DFT results

crystal, space group, case, functional, remark, result, lab value
chalcopyrite GaLiTe2, -, 1 GPa, GGA-PBEsol, without LO-TO splitting, highest Γ-point phonon frequency 344 cm⁻¹, GaLiTe2 (I-42d) at ambient pressure: highest zone-centre phonon = 340 cm⁻¹ (Raman and infrared spectra)
purple plague (AuAl2), Fm-3m, -, GGA-PBE, -, V/N 18.5 Å³ per atom, volume = 18.00 Å³/atom (diffraction)
α-Ta2C, -, (0001) plane strained biaxially by -1.2%, RPBE, -, theoretical bandgap energy 0.00 eV, "unstrained Ta2C (P-3m1): band gap = 0 eV (a metal, no gap)"
Ga3Ta, "I4/mmm, no. 139", -, r²SCAN, -, V/N 15.6 Å³ per atom, volume = 16.05 Å³/atom (diffraction)
NbHfCN, "P3m1, no. 156", -, PET-MAD-S 1.6 (machine-learned potential), -, G_VRH 170.5 GPa; E_Hill 422.9 GPa; second-order elastic constant C11 512.9 GPa; second-order elastic constant C12 157.5 GPa; second-order elastic constant C13 126.9 GPa; second-order elastic constant C33 594.5 GPa, -
Al2GaP2Sb, "Cm, no. 8", in the unit cell of GaAl2P2As, HSE06@PBE, -, "theoretical direct gap E_g,dir 1.166 eV", -
ZnSiN2, "R-3m, no. 166", -, PBE+D3, -, harmonic average of the effective mass of holes over crystal directions 0.675 m₀, -
Zn2SeO, "P-4m2, no. 115", -, GGA-PBEsol, -, V/N 16.5 Å³ per atom, -
TiTaC2, "P4/mmm, no. 123", -, r²SCAN, -, formation enthalpy -0.96 eV atom⁻¹, -
2H-SiC, P63mc, started as wurtzite, LDA, -, "theoretical direct gap E_g,dir 3.890 eV", "SiC (3C, F-43m): smallest direct gap = 6.0 eV (298 K)"
B1 CaSe, -, -, GGA-PBEsol, -, a 5.876 Å; D_calc 3.898 g/cm³; avg. NN distance r_NN 2.938 Å; average bond length from Ca to its 6 closest atoms 2.938 Å, "a = 5.912 Å (NaCl type), density = 3.8 g/cm³ (cubic, 298 K)"
alpha-B6O, -, -3% biaxial (0001) strain at constant perpendicular cell length, HSE06@PBE, -, "theoretical direct gap E_g,dir 2.996 eV", -